Calculated properties

Formula  Symmetry  System  Functional  Remark  V/N [Å³ per atom]  lab value
LiBaBi  P-62m  +2% uniaxial strain along [0001]  PBE+D3(BJ)  -  32.7  -
trigonal Se3TeZr2  P-3m1, trigonal  -  PBE+D3(BJ)  doubtful  25.2  -
tetragonal CeCo2LaSi2  P4mm, tetragonal  under biaxial strain of -0.5% in the (001) plane  PBEsol  -  18.2  -
triclinic As3H2NaO9  P-1, triclinic  -  PBEsol  -  11.7  volume = 11.56 Å³/atom (diffraction)
cubic gallium(III) nitride  -  -  CHGNet 0.3.0 (machine-learned potential)  -  11.7  GaN (P63mc): volume = 11.52 Å³/atom (diffraction)
orthorhombic Si4W3Zr  Pmm2, orthorhombic  -  PET-OMAD-S (machine-learned potential)  doubtful: it relaxed to a cell whose proportions differ from the given one's by over 8%  15.5  -
monoclinic Pb8S7Se  P2/m, monoclinic  -  vdW-DF-cx  -  26.8  -
SnSi2O6  C222  +2% uniaxial strain along [010]  PET-OMat-S (machine-learned potential)  -  16.6  -